DFT results

L12 NiPd3 was studied in rev-vdW-DF2, where its elastic modulus C12 equals 161.3 GPa, its elastic modulus C44 equals 85.54 GPa, its maximum local spin moment equals 0.770 μB, its polycrystalline Poisson's ratio ν (Hill average) equals 0.352, its longitudinal sound velocity v_l (polycrystalline) equals 4.881 km s⁻¹ and its aggregate shear-wave velocity V_S equals 2.333 km s⁻¹.
fcc Ni was studied in optB86b-vdW, where its elastic modulus C12 equals 170.1 GPa, its elastic modulus C44 equals 136.4 GPa, its maximum local spin moment equals 0.645 μB, its polycrystalline Poisson's ratio ν (Hill average) equals 0.298, its longitudinal sound velocity v_l (polycrystalline) equals 6.106 km s⁻¹ and its aggregate shear-wave velocity V_S equals 3.278 km s⁻¹. In the lab, it shows a C12 of 150 GPa (rounded values), a C44 of 124.7 GPa (fcc), an ordered moment of 0.6 μB (fcc, for Ni, 0 K, neutron diffraction), a Poisson's ratio of 0.31 (fcc, 298 K), a longitudinal speed of sound of 5.79 km/s (polycrystal) and a transverse speed of sound of 3.15 km/s (298 K, isotropic average from elastic moduli).